orthorhombic Cu2O8SSe [No. 38] by HSE06+D3(BJ) => net moment 0.17 μB/atom
elemental ruthenium (Ru), film, in (0001) orientation,, ~13 Å thick, outermost Ru replaced by Fe by GGA-PBEsol => net moment 0.84 μB/atom
D03-ordered CoFe3 by GGA-PBE => net moment 2.33 μB/atom; vs measured: Fe0.75Co0.25 (alloy, Im-3m): saturation moment per atom = 2.45 μB (magnetization)
cubic AlCo4Fe3 [No. 229] by GGA-PBE => net moment 1.76 μB/atom